Calculated properties

B3LYP predicts that InAl5N6 (#157) has a computed lowest direct band-gap energy E_dir of 4.899 eV.
HSE06 hybrid DFT predicts that ordered GaP0.8As0.2 (#119) has a computed lowest direct band-gap energy E_dir of 2.197 eV. Measurements on GaP0.8As0.2 (alloy, F-43m) find a smallest direct gap of 2.44 eV (polycrystal, 1e+17 carriers per cm³, 300 K, electroreflectance).
LDA (VWN) gives Pb2SnSTe2 (P3m1) (at 3 GPa) a computed lowest direct band-gap energy E_dir of 0.177 eV.
HLE16 predicts that LuTaO4 (Cmc21) has a computed lowest direct band-gap energy E_dir of 3.732 eV.
DFT (PBEsol) gives CsLiCdS2 (I-4m2) a computed lowest direct band-gap energy E_dir of 2.137 eV.
HSE06 hybrid DFT gives Cd3PClI2 (#6) a computed lowest direct band-gap energy E_dir of 2.044 eV.
HISS+SOC gives In2Ga3N5 (I-4m2) a computed lowest direct band-gap energy E_dir of 2.357 eV. When In2Ga3N5 (alloy, P63mc) is measured, the band gap is 2.05 eV (film, optical transmission).
DFT (PBEsol) gives Rb2TeO2F4 (#87) (uniaxial ε_[001] = -2.4%, ε⊥ = 0) a computed lowest direct band-gap energy E_dir of 3.294 eV.
AM05 predicts that Ba2H3Br (#164) has a computed lowest direct band-gap energy E_dir of 2.514 eV.
DSH gives brownmillerite-type Sr2In2O5 (uniaxial strain ε = -0.8% along [100]) a computed lowest direct band-gap energy E_dir of 3.629 eV.
DFT (PBEsol) gives ordered Ge0.25Si0.75 (#115) (+0.75% isotropic strain within the (001) plane) a computed lowest direct band-gap energy E_dir of 0.457 eV.
AM05 predicts that RbBrF6 (#166) (under biaxial strain of +3% in the (10-10) plane, other dimensions fixed) has a computed lowest direct band-gap energy E_dir of 4.212 eV.
MS1 predicts that Pb2ZrTiO6 (Cm) (-3% biaxial strain in the (010) plane) has a computed lowest direct band-gap energy E_dir of 2.653 eV.
HSE06 hybrid DFT gives Be2Hg2ZnS5 (I-4m2) (-3.6% uniaxial strain along [110], other dimensions held) a computed lowest direct band-gap energy E_dir of 2.085 eV.
HSE06 hybrid DFT gives KTlO2 (#166) a computed lowest direct band-gap energy E_dir of 2.224 eV.
GW (G₀W₀@r2SCAN) gives SnSi2 (#119) (-1% isotropic strain within the (001) plane) a computed lowest direct band-gap energy E_dir of 0.826 eV.
r2SCAN+rVV10 gives AgInTe2 (#122) a computed lowest direct band-gap energy E_dir of 0.506 eV. Experiment gives it a smallest direct gap of 1.12 eV (300 K, absorption).
rev-vdW-DF2 predicts that RbRhTe2 (#160) has a computed lowest direct band-gap energy E_dir of 0.710 eV.
r2SCAN+D3(BJ) gives tetragonal ZnP2 (uniaxial ε_[001] = -2.25%, ε⊥ = 0) a computed lowest direct band-gap energy E_dir of 1.567 eV. In experiments on unstrained ZnP2 (P43212), the smallest direct gap is 2.46 eV (at an unstated temperature).
evGW0@r2SCAN gives orthorhombic Sb2Se3 (-3% isotropic strain within the (010) plane) a computed lowest direct band-gap energy E_dir of 1.314 eV. As measured, unstrained Sb2Se3 (orthorhombic, Pnma) has a smallest direct gap of 1.17 eV (298 K).
revM11 gives Mg2V2O7 (#12) (-0.5% isotropic strain within the (100) plane) a computed lowest direct band-gap energy E_dir of 9.863 eV.
GW (G₀W₀@HSE06) gives Na4BaAs2 (#166) a computed lowest direct band-gap energy E_dir of 1.356 eV.
HSE06 hybrid DFT gives PbCdSnS3 (#156) a computed lowest direct band-gap energy E_dir of 0.851 eV.
HSE12s gives Ba3SrTa2O9 (#164) (-2% isotropic strain within the (0001) plane) a computed lowest direct band-gap energy E_dir of 5.319 eV.